DFT results

Formula, Space group, Case, measured, Theory, Remark, Result
NiGa2O4 (nickel gallium oxide), I4/mmm, -, -, DFT (PBEsol), doubtful, formation energy -0.9 eV per atom
LaHg5, P6/mmm, -, -, DFT (PBEsol), -, density of states within about 0.2 eV of the Fermi level 0.466 states/eV per atom
ScNaF4, R-3m, +2.4% uniaxial strain along [0001], "unstrained ScNaF4 (P31): volume 12.50 Å³/atom (293 K, diffraction)", PET-MAD-S 1.6 (machine-learned potential), -, volume 12 Å³ per atom
GeSe2, P-3m1, -, -, optB88-vdW, -, volume 24 Å³ per atom